Computed values

[PW91] Ga3Al2N5 in I-4m2, tetragonal, Pb dopant on a Ga site (site 2 of 2), 1 in 15 (remark: doubtful: it includes the strain energy of another functional's geometry): substitution energy E_sub = 4.02 eV
[optB88-vdW] TaNb3S4Se4 in P3m1, trigonal, N dopant on a S site (site 1 of 4), 25% N: density of electronic states g(E) within roughly 0.4 eV on either side of the Fermi level = 0.568 states/eV per atom
[DFT-LDA] Au, substitutional In atom, 12.5% In: a = 4.078 Å, doped-site bond distance d_avg, averaged over the 12 nearest neighbours = 2.884 Å, ΔV_atom/V_atom = 2.484 %
[DFT-LDA] InGaN2 in Pmc2_1, orthorhombic: calculated smallest direct gap = 0.560 eV [experiment: In0.5Ga0.5N (alloy, wurtzite, P63mc): band gap 1.75 eV (film, 295 K, optical absorption)]
[PBE+D3(BJ)] Nb4Se7Te in P3m1, trigonal, Sc dopant on a Nb site (site 4 of 4), 1 in 12: a = 3.472 Å, lattice constant c = 24.72 Å, doped-site bond distance d_avg, averaged over the 6 nearest neighbours = 2.675 Å, ΔV_atom/V_atom = 1.095 %
[MACE-MPA-0 (machine-learned potential)] W3MoSe8 in P-6m2, hexagonal, neutral vacant Se site (site 4 of 4), 36-atom cell, from the pure elements (remark: doubtful: it includes the strain energy of another functional's geometry): formation energy E_f = 2.42 eV
[GGA-PBEsol] Ni2In3 in P-3m1, trigonal, Cd dopant on an In site (11-fold site), 1 in 18: density of electronic states g(E) within roughly 0.4 eV on either side of the Fermi level = 0.361 states/eV per atom
[GGA-PBE] GeSiO4 in Cmmm, (010) surface, 6.1 Å film: calculated electronic band gap = 2.48 eV
[GGA-PBEsol] orthorhombic OsB2, (100) surface, 7.2 Å film: density of electronic states g(E) within roughly 0.2 eV on either side of the Fermi level = 0.316 states/eV per atom
[HSE06@PBE] scheelite-type BaWO4, (001) surface, 9.7 Å film: calculated electronic band gap = 6.28 eV
[MACE-MPA-0 (machine-learned potential)] Ge5SSe2Te2 in Cm, monoclinic: wavenumber of the lowest-lying optical phonon at the Brillouin zone centre (negative if imaginary) = 21.84 cm-1
[GGA-PBEsol] GaAl2N3 in P-3m1, trigonal, (11-20) surface, 7.3 Å film: E_vac − E_CBM = 4.36 eV
[GGA-PBE] CaMnSi in P4/nmm, tetragonal, (100) surface, 3.9 Å film: net magnetic moment μ = 1.08 μ_B/atom
[B3LYP] MgZn5S6 in Cm, monoclinic: calculated largest energy gap near the Fermi level = 3.840 eV, calculated gap between the highest occupied and lowest unoccupied levels = 3.840 eV
[GGA-PBE] SrCaSi in Pnma, orthorhombic, (010) surface, 9.8 Å film: E_vac − E_CBM = 2.40 eV
[GGA-PBE] PdAl2 in Fm-3m, cubic, (111) surface, 17.2 Å film: calculated electronic band gap = 0.00 eV
[SevenNet-0 (machine-learned potential)] Fe2PtPd in Pmmm, orthorhombic, (110) surface, 8.7 Å film: specific surface energy = 1.19 J/m²
[DFT-LDA] GaSe in C2/m, monoclinic, 2D slab, 2 layers: electron band mass = 0.28 m_0
[HSE06@PBE] Hf3ZrSSe7 in Cm, monoclinic, 2D slab, 1 layer: calculated electronic band gap = 1.32 eV
[rSCAN] CrB4 in Immm, orthorhombic, vanadium dopant on a Cr site, 25% V: density of electronic states g(E) within roughly 0.4 eV on either side of the Fermi level = 0.180 states/eV per atom
[PBE+D3] chalcopyrite MgSnAs2 in I-42d, tetragonal, (110) surface, 4.3 Å film: E_vac − E_CBM = 4.11 eV
[PW91] zinc-blende CdS, (110) surface, 8.4 Å film: calculated smallest direct gap = 1.671 eV [experiment: bulk CdS (sphalerite, F-43m): band gap 2.4 eV]
[PET-OMat-S+D3(BJ) (machine-learned potential)] In2PBr in Pmn21, sheet, 1 layer: cleavage energy = 0.21 J/m²
[GGA-PBE] YMn6SnGe5 in P-6m2, hexagonal: volume = 15.1 Å^3/atom